Calculated properties

[MS0] tetragonal HfO2 (hafnium oxide) [#137]: volume = 11 Å³ per atom; vs experiment: HfO2 (P21/c): volume 11.53 Å³/atom (diffraction)
[DFT (LDA)] Sr2MgAu [R3m]: volume = 34 Å³ per atom